We ran DFT-PBE on ZnSnCSe (I212121) (+0.75% uniaxial strain along [010]) and found that its lattice parameter a is 5.215 Å, its cell length b is 5.366 Å, its lattice parameter c is 11.40 Å, its theoretical density is 5.729 g/cc, its ⟨dNN⟩ is 2.236 Å and its shortest C–neighbor distance in the first coordination shell is 2.061 Å.
We ran rev-vdW-DF2 on VFeN2Br2 (P-6m2) and found that its lattice parameter a is 3.255 Å, its lattice parameter c is 10.89 Å, its theoretical density is 4.896 g/cc and its ⟨dNN⟩ is 2.102 Å.
We ran DFT-PBEsol on HfNbN2 (Cm) and found that its cell volume per atom is 10.9 Å³ per atom.
When ordered Ta0.5Nb0.5N (P-6m2) (+2% biaxial strain in the (0001) plane, other dimensions held) is calculated with DFT-PBEsol, the density of states within about 0.2 eV of the Fermi energy is 0.214 states/eV per atom and the ⟨vF⟩ is 4.436 10⁵ m/s.
When Ga3AsSb2 (I-4m2) is calculated with PET-OMAD-S (machine-learned potential), the Voigt–Reuss–Hill shear modulus is 30.04 GPa, the E_VRH is 75.77 GPa, the C11 is 98.44 GPa, the C12 is 20.72 GPa, the C13 is 39.37 GPa and the C33 is 79.84 GPa.
When GeBi2Te4 (I-4m2) is calculated with DFT-PBE, the E_form is -0.03 eV per atom. Measurements on GeBi2Te4 (R-3m) find a formation enthalpy of -149.8 kJ/mol (powder, 298 K, EMF of concentration cells).
We ran HSEsol+SOC on NbP (I41md) (+0.5% biaxial strain in the (001) plane) and found that its theoretical Eg is 0.00 eV. Experiment gives unstrained NbP (I41md) a band gap of 0 eV (a metal, no gap).
When ordered VS1.5Se0.5 (P3m1) is calculated with DFT-PBE, the maximum atom-resolved spin moment is 0.563 μB.
We ran PBE+D3(BJ) on BiAsN2F2 (C2/c) (+3% shear strain between [001] and [010]) and found that its elastic strain energy is 0.630 meV atom⁻¹ and its σ_shear is 0.423 GPa.
When AlScIn2O6 (Cm) (-3% uniaxial strain along [100]) is calculated with DFT-PBE, the effective mass of electrons is 0.30 m_e.
When Al2CuIr (Cmme) (+2.4% biaxial strain in the (010) plane, other dimensions held) is calculated with DFT-PBE, the theoretical Eg is 0.00 eV.
We ran DFT-PBE on NiVTa (Amm2) and found that its cell volume per atom is 14.0 Å³ per atom.
When HgCd4Mg2Se7 (R3m) is calculated with PET-MAD-S 1.6 (machine-learned potential), the cell volume per atom is 28.2 Å³ per atom.
We ran DFT-PBEsol on a two-dimensional crystal of CuFeO4 and found that its net magnetization is 0.43 μB per atom.
When ordered MoS0.5Se1.5 (P3m1) (+2.4% uniaxial strain along [0001]) is calculated with DFT-r2SCAN, the harmonic average of the effective mass of holes over crystal directions is 1.289 m_e.
When SnNbCa2O6 (I4/m) is calculated with DFT-PBEsol, the cell volume per atom is 12.8 Å³ per atom.
When TiSnSr2O6 (Pmm2) is calculated with LAK, the theoretical min. direct gap is 3.384 eV.
We ran rSCAN on ordered PbZr0.5Ti0.5O3 (R3m) (remark: doubtful: it includes the strain energy of another functional's geometry) and found that its total-energy difference E − E_Amm2 is 2.16 meV atom⁻¹.
We ran DFT (LDA) on Cu2NiCo (P4mm) (-1.2% biaxial strain in the (001) plane) and found that its cell volume per atom is 10.4 Å³ per atom.
When Pt3V (Pm-3m) is calculated with DFT-PBE, the net magnetization is 0.31 μB per atom. In the lab, Pt3V (Pm-3m) shows a saturation moment per atom of 0.0253 μB (Cu3Au type, atomically ordered).
We ran optB88-vdW on 4H-GeC (P63mc) (started as P63mc (form 2)) and found that its total-energy difference E − E_P3m1 is -0.03 meV atom⁻¹.
When TaSnS4 (P-6m2) is calculated with optB88-vdW, the cell volume per atom is 21.3 Å³ per atom.
We ran DFT-PBEsol on beta-tin silicon (I41/amd) (+3% uniaxial strain along [110]) and found that its frequency of the lowest Γ-point optical mode (negative values denote imaginary frequencies) is 116.5 1/cm.
We ran DFT-PBEsol on wurtzite indium(III) nitride (P63mc) and found that its cell volume per atom is 15.5 Å³ per atom. As measured, it has a volume of 15.39 Å³/atom (diffraction).